Formula & Symmetry & System & Theory & Remark & Result & measured \\
\hline
Nb8Fe & Fmmm & - & PBEsol & - & elastic Debye temperature 309.3 K & - \\
Ga6InN2As5 & Cm & - & PET-OMat-S (machine-learned potential) & - & elastic Debye temperature 322.2 K & - \\
In2C3P6 & Cmmm & - & r2SCAN & - & elastic Debye temperature 187.0 K & - \\
WCo2Zn & P4/mmm & - & r2SCAN & - & elastic Debye temperature 430.6 K & - \\
TaSi2 & Cmcm & - & PBEsol & - & elastic Debye temperature 379.3 K & TaSi2 (P6422): Debye temperature 552 K (from elastic constants by resonant ultrasound spectroscopy) \\
HfRh & Pmma & - & PET-OMAD-S (machine-learned potential) & doubtful: it relaxed to a cell whose proportions differ from the given one's by over 8% & elastic Debye temperature 185.8 K & HfRh (phase not stated): Debye temperature 270 K (calorimetric, annealed 3 h at 1600 °C, low-temperature specific heat) \\
Ti5In3 & Cmmm & - & r2SCAN & - & elastic Debye temperature 345.4 K & - \\
Ga4AlP3As2 & Imm2 & - & PET-OMAD-S (machine-learned potential) & - & elastic Debye temperature 371.6 K & - \\
HfSiO4 & Cmmm & - & HSE06 & - & elastic Debye temperature 684.5 K & - \\
ZnGd3O & R-3m & - & SevenNet-0 (machine-learned potential) & - & elastic Debye temperature 251.3 K & - \\
RbAlP & C2/m & fixed RbInP cell & PBEsol & - & elastic Debye temperature 215.5 K & - \\
ordered BeSnP1.5As0.5 & C2 & - & PBEsol & - & elastic Debye temperature 406.0 K; hole mass (harmonic mean over directions) 0.207 m_e & - \\
Mo2RhCo & P4/mmm & - & PBEsol & - & elastic Debye temperature 508.8 K & - \\
ordered GaP0.25As0.25Sb0.5 & Amm2 & - & LDA & - & elastic Debye temperature 301.9 K & - \\
Cs2UO2Br4 & C2/m & - & BEEF-vdW & - & elastic Debye temperature 94.26 K & - \\
AlIn5P4Sb2 & Cm & - & MACE-MPA-0 (machine-learned potential) & - & elastic Debye temperature 249.2 K & - \\
Pd3Bi & I4/mmm & - & r2SCAN & - & elastic Debye temperature 193.1 K & - \\
ScMgAg2Au3 & C2 & - & r2SCAN & - & elastic Debye temperature 193.9 K & - \\
Ni2CuGa & P4/mmm & on the lattice of Ni2CuSn & r2SCAN & - & elastic Debye temperature 345.5 K & - \\
Ti3Pt2NiSi3 & P3m1 & - & r2SCAN & - & elastic Debye temperature 428.6 K & - \\
HfAu4Cd & C2/m & fixed HfAu4Zn cell & PBEsol & - & elastic Debye temperature 218.8 K & - \\
B2Al2AsSb3 & Fmm2 & - & PET-OMat-S (machine-learned potential) & - & elastic Debye temperature 341.0 K & - \\
ordered Sn0.375Si0.625 & Pmm2 & - & PET-OMAD-S (machine-learned potential) & - & elastic Debye temperature 301.1 K & - \\
MgAg2MoSe4 & I-4 & - & HSE06 & not the ground state & elastic Debye temperature 178.8 K & - \\